compound, space group, case, theory, remark, result, observed
Cd3ZnS4, Cm, +2.4% uniaxial strain along [100], r²SCAN, -, lattice parameter along the a axis 15.42 Å; lattice constant b 4.033 Å; length of lattice vector c 7.070 Å; ρ_calc 4.583 g/cm^3; average nearest-neighbor distance 2.448 Å; minimum first-shell coordination distance d_min of Cd 2.512 Å, -
Hf2Ti3N5, R-3m, -1.5% uniaxial strain along [0001], GGA-PBE, -, lattice parameter along the a axis 3.113 Å; length of lattice vector c 37.16 Å; ρ_calc 9.116 g/cm^3; average nearest-neighbor distance 2.173 Å; minimum first-shell coordination distance d_min of Ti 2.144 Å; maximum first-shell bond length around titanium 2.171 Å, -
TaNb2AsO10, Pm, -1% uniaxial strain along [010], r²SCAN, -, lattice parameter along the a axis 3.914 Å; lattice constant b 3.729 Å; length of lattice vector c 12.70 Å; ρ_calc 5.392 g/cm^3; average nearest-neighbor distance 1.826 Å; minimum first-shell coordination distance d_min of As 1.658 Å, -
FeB-type LaSi, Pnma, -, r²SCAN, -, lattice parameter along the a axis 8.493 Å; lattice constant b 4.008 Å; length of lattice vector c 6.071 Å; ρ_calc 5.367 g/cm^3; average nearest-neighbor distance 2.834 Å, "a = 8.38, b = 3.99, c = 6.02 Å (diffraction, on the paper's own axes), density 5.386 g/cm³ (orthorhombic, X-ray density)"
Ge1 O8 Si1 Zr2, "Pmmm, no. 47", -1.5% biaxial strain in the (010) plane, GGA-PBEsol, -, lattice parameter along the a axis 2.977 Å; lattice constant b 6.544 Å; length of lattice vector c 6.539 Å; ρ_calc 5.360 g/cm^3; average nearest-neighbor distance 1.906 Å; minimum first-shell coordination distance d_min of Zr 1.972 Å, -
ZrTi2O6, C2, +0.75% biaxial strain in the (100) plane, GGA-PBEsol, -, lattice parameter along the a axis 10.30 Å; lattice constant b 5.772 Å; length of lattice vector c 6.455 Å; ρ_calc 2.448 g/cm^3; average nearest-neighbor distance 1.824 Å; minimum first-shell coordination distance d_min of Zr 1.955 Å, "unstrained ZrTi2O6 (srilankite, Pbcn): density 4.77 g/cm³"
ordered Ge0.2Si0.8C, "I-4m2, no. 119", +2.4% biaxial strain in the (001) plane, GGA-PBE, -, lattice parameter along the a axis 3.203 Å; length of lattice vector c 21.73 Å; ρ_calc 3.649 g/cm^3; average nearest-neighbor distance 1.928 Å; minimum first-shell coordination distance d_min of Ge 1.989 Å; maximum first-shell bond length around germanium 1.989 Å, -
Cd4 Sc1, "I4/m, no. 87", -2% uniaxial strain along [001], GGA-PBEsol, -, lattice parameter along the a axis 6.760 Å; length of lattice vector c 4.468 Å; ρ_calc 8.046 g/cm^3; average nearest-neighbor distance 2.954 Å; minimum first-shell coordination distance d_min of Sc 3.062 Å; maximum first-shell bond length around scandium 3.143 Å, -
As2 Ga2 In1 Sb1, "P3m1, no. 156", +1.2% uniaxial strain along [1-100], GGA-PBEsol, -, lattice parameter along the a axis 4.235 Å; length of lattice vector c 10.39 Å; ρ_calc 5.457 g/cm^3; average nearest-neighbor distance 2.544 Å; minimum first-shell coordination distance d_min of Ga 2.467 Å; maximum first-shell bond length around gallium 2.645 Å, -
Hf1 Pt1 S2 Te2, -, "two-dimensional (2D) nanosheet, +3% uniaxial strain in its plane, at right angles to a shortest lattice vector", GGA-PBEsol, -, lattice parameter along the a axis 3.729 Å; lattice constant b 6.306 Å; average nearest-neighbor distance 2.522 Å; distance between the outermost atomic planes 3.220 Å; maximum first-shell bond length around tellurium 2.876 Å; in-plane transverse strain -0.142 %, -
Ga1 In1 O3, "R3c, no. 161", -3% biaxial strain in the (0001) plane, GGA-PBEsol, -, lattice parameter along the a axis 5.109 Å; length of lattice vector c 14.20 Å; ρ_calc 7.216 g/cm^3; average nearest-neighbor distance 1.954 Å; minimum first-shell coordination distance d_min of O 1.921 Å; maximum first-shell bond length around oxygen 2.230 Å, -
ordered Sn0.3Ge0.4Si0.3, "Cm, no. 8", -, GGA-PBE, -, lattice parameter along the a axis 13.88 Å; lattice constant b 4.205 Å; length of lattice vector c 10.29 Å; ρ_calc 4.636 g/cm^3; average nearest-neighbor distance 2.523 Å; β angle of the conventional unit cell 119.4 °, -
Co3 Pt2 Si10, "I4/mmm, no. 139", -, r²SCAN, -, lattice parameter along the a axis 3.789 Å; length of lattice vector c 28.70 Å; ρ_calc 6.835 g/cm^3; average nearest-neighbor distance 2.324 Å; minimum first-shell coordination distance d_min of Co 2.286 Å; maximum first-shell bond length around cobalt 2.323 Å, -
Nb1 Ta1 Te5, "Pm, no. 6", at 6 GPa, GGA-PBE, -, lattice parameter along the a axis 5.346 Å; lattice constant b 5.398 Å; length of lattice vector c 8.084 Å; ρ_calc 6.872 g/cm^3; average nearest-neighbor distance 2.675 Å; minimum first-shell coordination distance d_min of Ta 2.614 Å, -
Ba1 Ca1 Cr2 O6, "P4/mmm, no. 123", -2% biaxial strain in the (001) plane, GGA-PBEsol, not the ground state, lattice parameter along the a axis 3.752 Å; length of lattice vector c 7.745 Å; ρ_calc 5.748 g/cm^3; average nearest-neighbor distance 2.041 Å; minimum first-shell coordination distance d_min of Ca 2.624 Å; maximum first-shell bond length around calcium 2.653 Å, -
Zr2HfTiO8, Immm, +0.8% biaxial strain in the (001) plane, GGA-PBEsol, -, lattice parameter along the a axis 6.370 Å; lattice constant b 6.805 Å; length of lattice vector c 6.751 Å; ρ_calc 6.091 g/cm^3; average nearest-neighbor distance 2.024 Å; minimum first-shell coordination distance d_min of Zr 2.085 Å, -
Si, Ia-3, -, GGA-PBEsol, -, lattice parameter along the a axis 6.605 Å; ρ_calc 2.590 g/cm^3; average nearest-neighbor distance 2.335 Å; smallest separation between any silicon atom and another atom 2.335 Å, "a = 6.636 Å (powder), density 2.559 g/cm³ (Si-III (gamma), cubic, metastable, after pressure release)"
AuCuMn2Sb2, Cm, +1% uniaxial strain along [001], GGA-PBE, -, lattice parameter along the a axis 7.640 Å; lattice constant b 4.419 Å; length of lattice vector c 7.751 Å; ρ_calc 8.248 g/cm^3; average nearest-neighbor distance 2.662 Å; minimum first-shell coordination distance d_min of Mn 2.637 Å, -
ordered GeTe0.75S0.25, -, two-dimensional (2D) nanosheet, GGA-PBE, -, lattice parameter along the a axis 8.342 Å; lattice constant b 8.700 Å; average nearest-neighbor distance 2.584 Å; distance between the outermost atomic planes 3.083 Å; minimum first-shell coordination distance d_min of Ge 2.405 Å; maximum first-shell bond length around germanium 3.173 Å, -
Ge1 O8 Si2 Sn1, "C2, no. 5", +1.2% uniaxial strain along [010], GGA-PBEsol, -, lattice parameter along the a axis 7.121 Å; lattice constant b 7.206 Å; length of lattice vector c 7.240 Å; ρ_calc 3.357 g/cm^3; average nearest-neighbor distance 1.666 Å; minimum first-shell coordination distance d_min of O 1.629 Å, -
Al2 B6 Mn21, "Fm-3m, no. 225", -, GGA-PBE, -, lattice parameter along the a axis 10.58 Å, -
O4 Sr2 W1, "I4/mmm, no. 139", at 6 GPa, GGA-PBEsol, -, lattice parameter along the a axis 3.861 Å; length of lattice vector c 12.65 Å; ρ_calc 7.454 g/cm^3; average nearest-neighbor distance 2.095 Å; mean W-site bond distance (CN = 6) 1.981 Å, -
C1 Pb1 Sn1 Te1, "R3m, no. 160", -, rev-vdW-DF2, -, lattice parameter along the a axis 3.519 Å; length of lattice vector c 28.10 Å; ρ_calc 7.696 g/cm^3; average nearest-neighbor distance 2.399 Å; minimum first-shell coordination distance d_min of Pb 2.407 Å; maximum first-shell bond length around lead 2.407 Å, -
Nb1 O5 W1, "I4mm, no. 107", -, GGA-PBEsol, -, lattice parameter along the a axis 5.226 Å; length of lattice vector c 9.305 Å; ρ_calc 4.663 g/cm^3; average nearest-neighbor distance 1.866 Å, -
ordered NiGa0.4Al0.6, "P4/mmm, no. 123", -, GGA-PBE, -, lattice parameter along the a axis 2.917 Å; length of lattice vector c 14.38 Å; ρ_calc 6.971 g/cm^3; average nearest-neighbor distance 2.512 Å, -
Ag7 In1 O4, "C2/m, no. 12", -, GGA-PBEsol, -, lattice parameter along the a axis 7.271 Å; lattice constant b 6.254 Å; length of lattice vector c 9.604 Å; ρ_calc 7.316 g/cm^3; average nearest-neighbor distance 2.079 Å; β angle of the conventional unit cell 103.9 °, -
Hf1 O6 Ru1 Sr2, "P4/mbm, no. 127", -1% biaxial strain in the (001) plane, r²SCAN, -, lattice parameter along the a axis 5.537 Å; length of lattice vector c 8.201 Å; ρ_calc 7.274 g/cm^3; average nearest-neighbor distance 2.116 Å; minimum first-shell coordination distance d_min of Ru 1.960 Å; maximum first-shell bond length around ruthenium 2.028 Å, -
copper indium oxide, "P4mm, no. 99", -, GGA-PBEsol, -, lattice parameter along the a axis 3.936 Å; length of lattice vector c 3.112 Å; ρ_calc 7.244 g/cm^3; average nearest-neighbor distance 2.055 Å; minimum first-shell coordination distance d_min of Cu 1.979 Å; maximum first-shell bond length around copper 1.979 Å, -
ordered Mg0.625Zn0.375O, "R3m, no. 160", -, GGA-PBEsol, -, lattice parameter along the a axis 2.997 Å; length of lattice vector c 58.55 Å; ρ_calc 4.875 g/cm^3; average nearest-neighbor distance 2.111 Å, -
Bi1 O3 Ru1, "R3c, no. 161", -1.5% uniaxial strain along [0001], GGA-PBE, -, lattice parameter along the a axis 5.815 Å; length of lattice vector c 12.55 Å; ρ_calc 9.708 g/cm^3; average nearest-neighbor distance 2.127 Å; minimum first-shell coordination distance d_min of O 2.063 Å; maximum first-shell bond length around oxygen 2.079 Å, -
AuBiCr2O6, R3, -, PBE+U, -, lattice parameter along the a axis 5.488 Å; length of lattice vector c 13.97 Å, -
Br1 I2 Na3, "P-3m1, no. 164", +1% biaxial strain in the (0001) plane, GGA-PBE, -, lattice parameter along the a axis 4.540 Å; length of lattice vector c 10.91 Å; ρ_calc 3.433 g/cm^3; average nearest-neighbor distance 3.168 Å; minimum first-shell coordination distance d_min of I 3.239 Å; maximum first-shell bond length around iodine 3.240 Å, -